Calculated properties

formula, space group, case, functional, remark, result, lab value
Fe3Co3Ni2, Pmmm, at 4 GPa, GGA-PBEsol, -, volume 10.5 Å³/atom, -
ZrCuInBi, P4/nmm, +2% biaxial strain in the (001) plane, GGA-PBE, doubtful, strain normal to the (001) plane -2.111 %, -
anatase-type zirconium oxide, I4_1/amd, -, GGA-PBEsol, -, transverse speed of sound in a polycrystal 2.800 km/s; elastic Debye temperature 389.7 K, "ZrO2 (phase not stated): transverse speed of sound 3660 m/s (ceramic, sample density 5.70 g/cm3)"
cobalt dibromide (CoBr2), -, 2D sheet, r2SCAN+rVV10, not the ground state; doubtful, net moment 1.00 μB/atom, -
In4P3As, Amm2, -, GW (G₀W₀@PBE), -, calculated smallest direct gap 0.583 eV, -
Li2CdPb, Fm-3m, -, GGA-PBE, -, density of states within about 0.2 eV of the Fermi level 0.330 states/eV per atom; mean Fermi velocity 10.70 10⁵ m/s, -
CoAl2, Cmcm, on the lattice of TiAl2, LAK, -, density of states within about 0.2 eV of the Fermi level 0.529 states/eV per atom, -
zinc monoxide (ZnO), F-43m, -, r²SCAN, -, shear modulus (Hill average) 40.46 GPa; Young's modulus (Hill average) 111.3 GPa; energy relative to the wurtzite structure 9.07 meV/atom, "ZnO (P63mc): Young's modulus 123.5 GPa (bulk reference value, conventional grain size); ZnO (zincite, P63mc): shear modulus 46.3 GPa (298 K, isotropic average, constant electric field)"
Na2NiCoAs2, P-4m2, "biaxial ε∥ = -0.75%, (110) plane", GGA-PBE, -, volume 17.9 Å³/atom, -
ordered Hf0.5Zr0.5VO4, P422, -, GGA-PBE, -, density of states within about 0.4 eV of the Fermi level 0.221 states/eV per atom; spin polarisation near the Fermi level 98.36 %; largest spin moment on one atom 1.054 μB, -
GeSi5, I-4m2, at 4 GPa, PET-OMAD-S (machine-learned potential), -, lowest optical phonon at the zone centre (negative if imaginary) 97.56 cm⁻¹, -
copper indium oxide (CuInO2), R3m, in the CuGaO2 lattice, revPBE+U, -, density of states within about 0.2 eV of the Fermi level 0.306 states/eV per atom; mean Fermi velocity 1.710 10⁵ m/s, -
ZrW3TiC5, R3m, "biaxial ε∥ = +1.2%, (0001) plane", GGA-PBEsol, -, strain normal to the (0001) plane -1.033 %, -
Cd2ZnTe3, I-4m2, -, HSE06@PBE, -, calculated smallest direct gap 1.383 eV, -
Zr4CSb4, I4/mmm, -, GGA-PBE, -, density of states within about 0.2 eV of the Fermi level 0.784 states/eV per atom, -
GeSiCSn, Pm, "biaxial ε∥ = -1.5%, (010) plane", GGA-PBEsol, -, "density of states within about 0.2 eV of the Fermi level 0.322 states/eV per atom; energy relative to the unstrained cell 3.619 meV/atom; mean in-plane stress, positive in tension -2.082 GPa", -
MoVS4, P-6m2, -, LDA, -, net moment 0.05 μB/atom, -
WTeO6, -, 2D sheet, GGA-PBEsol, doubtful, work function 9.50 eV, -
ordered Zr0.5Ti0.5O2, I-4m2, "biaxial ε∥ = +0.8%, (001) plane", PET-OMAD-S (machine-learned potential), -, volume 12.8 Å³/atom, -
Ti, P6/mmm, -, PET-MAD-S 1.6 (machine-learned potential), -, volume 17.1 Å³/atom, Ti (P63/mmc): volume 17.66 Å³/atom (diffraction)
RuCo, P3m1, -, r2SCAN+rVV10, -, net moment 0.79 μB/atom, -
sinoite (disilicon dinitride oxide), -, "biaxial ε∥ = -3%, (001) plane", MACE-MPA-0 (machine-learned potential), -, "energy relative to the unstrained cell 19.53 meV/atom; mean in-plane stress, positive in tension -8.156 GPa", -
Cu3Au-type Pt3Mn, -, spins antiparallel between neighbouring (111) planes, GGA-PBE, -, volume 15.2 Å³/atom, Pt3Mn (Pm-3m): volume 14.80 Å³/atom (diffraction)
TiMoVN3, Imm2, -, PET-OMat-S (machine-learned potential), -, volume 9.5 Å³/atom, -
ordered InSe0.75S0.25, -, "2D sheet, biaxially strained in plane by +1.6%", GGA-PBEsol, -, calculated smallest direct gap 1.290 eV, -
Sn3STe2, P3m1, "P3m1-type order, 17% pairs of dissimilar atoms", r²SCAN, doubtful: it includes the strain energy of another functional's geometry, energy of formation -0.29 eV/atom, -
chalcopyrite ZnSnAs2, I-42d, -, GGA-PBEsol, -, energy of formation -0.15 eV/atom, "formation enthalpy -58.6 kJ/mol, or -0.152 eV/atom"
RbBe2BO3F2, R32, -, PBE0@PBE, -, calculated smallest direct gap 8.705 eV, optical gap 7.75 eV (UV absorption edge)
Nb3Mo3PtAl, Pmm2, "biaxial ε∥ = -1.5%, (100) plane", GGA-PBEsol, -, lattice constant a 5.058 Å; lattice constant b 4.969 Å; lattice constant c 4.968 Å; density 10.49 g/cm³; mean distance to the nearest neighbour 2.551 Å; shortest distance from Nb to its first shell of neighbours 2.457 Å, -
CaCu5, F-43m, -, GGA-PBE, -, volume 14.7 Å³/atom, -
Sr2ZrTiO6, P4/mcc, "+3% biaxial strain in the (001) plane, other dimensions held", GGA-PBEsol, doubtful, hole mass (harmonic mean over directions) 1.988 m_e, -
WMn, Pm-3m, -, PW91, not the ground state; doubtful: it includes the strain energy of another functional's geometry, energy of formation 0.13 eV/atom, -